DFT results

With r2SCAN+rVV10, we obtain for La9C48O8 (P-3m1, no. 164) a compression modulus of 120 GPa.

Calculations on FeNi19O20 (C2/m, no. 12) with r2SCAN+U yield a compression modulus of 210 GPa.

Calculations on Nb3Ni5O12 (R3, no. 146) with r2SCAN yield a compression modulus of 191 GPa.

Calculations on Bi5Pb15Tl7O (R3m, no. 160) with r2SCAN+rVV10 yield a compression modulus of 43 GPa.

Calculations on ordered Hf0.5Ti0.5Ga2 (I-4m2, no. 119) with r2SCAN yield a compression modulus of 116 GPa.

Calculations on Zr3In2C2 (P-3m1) with r2SCAN yield a compression modulus of 122 GPa.

Calculations on AlTlRh2 (P4/mmm, no. 123) with r2SCAN yield a compression modulus of 163 GPa.

Calculations on ordered BeTe0.5Se0.5 (P4_12_12, no. 92) with r2SCAN+rVV10 yield a compression modulus of 63 GPa.

With r2SCAN+rVV10, we obtain for Zr2Hf2CsN5 (P6_3/mmc, no. 194) a compression modulus of 166 GPa.

With r2SCAN+U+rVV10, we obtain for Tc2Mo2O13 (Cmc2_1, no. 36) a compression modulus of 24 GPa.

With r2SCAN, we obtain for Al4W30BaGe2B32 (Cmmm, no. 65) a compression modulus of 208 GPa.

With r2SCAN, we obtain for Ba3Si2O7 (P2_1/c, no. 14) a compression modulus of 65 GPa.

Calculations on Cs16Ag7BiIn8Cl48 (Fm-3m) with r2SCAN yield a compression modulus of 30 GPa.

Calculations on Mo2VO6 (P4_2/mnm, no. 136) with r2SCAN yield a compression modulus of 265 GPa.

Calculations on ordered Zr0.2Ti0.8N (I4/m, no. 87) with r2SCAN yield a compression modulus of 282 GPa.

With r2SCAN, we obtain for NiHfH3 (Pnma, no. 62) a compression modulus of 162 GPa.

With r2SCAN, we obtain for Pb2CaO2Br2 (C2/m, no. 12) a compression modulus of 23 GPa.

With r2SCAN+rVV10, we obtain for Mg3Lu6O2N2Se6F2 (P-1, no. 2) a compression modulus of 96 GPa.

With r2SCAN, we obtain for γ-indium monoselenide (R3m, no. 160) a compression modulus of 19 GPa. As measured, it has a bulk modulus of 35 GPa (3-layer polytype, ultrasonic measurement).

With r2SCAN, we obtain for Mg2GaGe2P5 (C2221) a compression modulus of 74 GPa.

With r2SCAN, we obtain for Sn4Rh (P3_121, no. 152) a compression modulus of 81 GPa.

With r2SCAN, we obtain for Zr2PdAsTe2 (R-3m, no. 166) a compression modulus of 100 GPa.

With r2SCAN+rVV10, we obtain for KTaN2 (R-3m) a compression modulus of 146 GPa.

With r2SCAN+rVV10, we obtain for AlSr3LiSb2Se2 (R3m, no. 160) a compression modulus of 44 GPa.